DFT results

trigonal Co9Ni2FeN3 (P-3m1, no. 164) by PBEsol+SOC => magnetic moment per atom 1.15 Bohr magnetons per atom
hexagonal GaMn3 (P63/mmc, no. 194) by DFT-LDA (remark: not the ground state) => magnetic moment per atom 0.58 Bohr magnetons per atom [experimental value: GaMn3 (D0_22, I4/mmm): saturation moment per atom 0.1 μB]
trigonal ReRb2F6 (P-3m1, no. 164) by AM05 => magnetic moment per atom 0.33 Bohr magnetons per atom
tetragonal CoMn2Ge (P4/mmm, no. 123), (001) in-plane biaxial strain of +3% by HSE12 (remark: doubtful: it relaxed to a cell whose proportions differ from the given one's by over 8%) => magnetic moment per atom 2.62 Bohr magnetons per atom [experimental value: unstrained CoMn2Ge (F-43m): saturation moment per atom 0.7475 μB (polycrystal, 5 K, SQUID)]
trigonal ordered CoAl0.5In0.5 (P-3m1, no. 164) by r2SCAN meta-GGA (remark: doubtful: the cells may be in different spin or electronic states, so their differences needn't come from the stated change) => magnetic moment per atom 0.19 Bohr magnetons per atom
tetragonal Ti2SrEuO6 (I-42m, no. 121) by GGA-PBEsol => magnetic moment per atom 0.68 Bohr magnetons per atom
cubic GaRuMnNb (F-43m, no. 216), (001) in-plane biaxial strain of -4.5% by DFT-LDA => magnetic moment per atom 0.08 Bohr magnetons per atom
AmOBr (americium(III) oxybromide), sheet by WC => magnetic moment per atom 2.00 Bohr magnetons per atom
orthorhombic Ni3Co2Fe2 (Cmmm, no. 65) by GGA-PBEsol => magnetic moment per atom 1.48 Bohr magnetons per atom
cubic PtCo4Ti (F-43m, no. 216) by OFR2 (remark: doubtful) => magnetic moment per atom 0.93 Bohr magnetons per atom
orthorhombic Pt2FeB (Pnma, no. 62), using the FeCo2B cell parameters by SOGGA => magnetic moment per atom 0.35 Bohr magnetons per atom
cubic GaCoRuTa (F-43m, no. 216) by GGA-PBEsol => magnetic moment per atom 0.24 Bohr magnetons per atom
VGaO3 (P63/mmc) by r2SCAN+rVV10 => magnetic moment per atom 0.40 Bohr magnetons per atom
Nb4Mo2Co7 (R3m) by r2SCAN meta-GGA => magnetic moment per atom 0.66 Bohr magnetons per atom
orthorhombic PtNO2F6 (Cmmm, no. 65), pressure: 4 GPa by r2SCAN+D3(BJ) => magnetic moment per atom 0.10 Bohr magnetons per atom
stibivanite (Sb2VO5) (C2/c), spins alternating (001) planes by LDA+U => magnetic moment per atom 0.00 Bohr magnetons per atom
orthorhombic Pd3Cu5Co (Imm2, no. 44), pressure: 10 GPa by r2SCAN meta-GGA (remark: doubtful: the run may have ended in a false, metastable or unconverged electronic or spin state) => magnetic moment per atom 0.26 Bohr magnetons per atom
tetragonal InAgAuCo (I-4m2, no. 119), pressure: 1.5 GPa by r2SCAN+rVV10 (remark: doubtful) => magnetic moment per atom 0.00 Bohr magnetons per atom
tetragonal SnFe2Mn (P4/mmm, no. 123), using the MnFe2Al cell parameters by TASK => magnetic moment per atom 0.84 Bohr magnetons per atom [experimental value: unstrained SnFe2Mn (P63/mmc): saturation moment per atom 1.468 μB (polycrystal, 10 K)]
monoclinic RuSr3O6 (C2/m, no. 12), -1.5% [100] uniaxial strain, lateral dimensions fixed by WC => magnetic moment per atom 0.20 Bohr magnetons per atom
monoclinic Ni2VTe6 (C2/m, no. 12) by rVV10 => magnetic moment per atom 0.20 Bohr magnetons per atom
monoclinic Pd8Co3 (C2/m, no. 12) by r2SCAN meta-GGA => magnetic moment per atom 0.81 Bohr magnetons per atom
orthorhombic CoMoTaTi (Imm2, no. 44) by vdW-DF-cx => magnetic moment per atom 0.23 Bohr magnetons per atom
rhombohedral NiIn2Co5 (R3m, no. 160) by GGA-PBEsol => magnetic moment per atom 1.04 Bohr magnetons per atom